As measured, YS (Fm-3m) has a bulk modulus of 96.95 GPa (single crystal, from ultrasonic single-crystal elastic constants). SCAN gives rock-salt YS in Fm-3m a B0 of 101 GPa.
MS2 gives cubic BaZrO3 in Pm-3m a B0 of 162 GPa.
In experiments on SnO2 (P42/mnm), the bulk modulus is 212.3 GPa (adiabatic). RPBE predicts that rutile SnO2 in P42/mnm has a B0 of 157 GPa.
In experiments on RbCl (Fm-3m), the bulk modulus is 15.6 GPa (rocksalt, 293 K). HSE06 gives rock-salt RbCl in Fm-3m a B0 of 15 GPa.
In experiments on Dy (P63/mmc), the bulk modulus is 40.5 GPa (α, hcp, 300 K). PBEsol predicts that alpha-dysprosium has a B0 of 42 GPa.
Experiment gives NiSi (Pnma) a bulk modulus of 165 GPa (powder, 300 K, synchrotron X-ray diffraction in a diamond anvil cell). revPBE gives MnP-type nickel monosilicide a B0 of 160 GPa.
In experiments on WSi2 (I4/mmm), the bulk modulus is 222 GPa. r2SCAN0 predicts that alpha-tungsten disilicide has a B0 of 254 GPa.
Experimentally, Cr2Ti (P63/mmc) has a bulk modulus of 159 GPa (C14). PBE gives C14 Cr2Ti in P63/mmc, #194 a B0 of 198 GPa.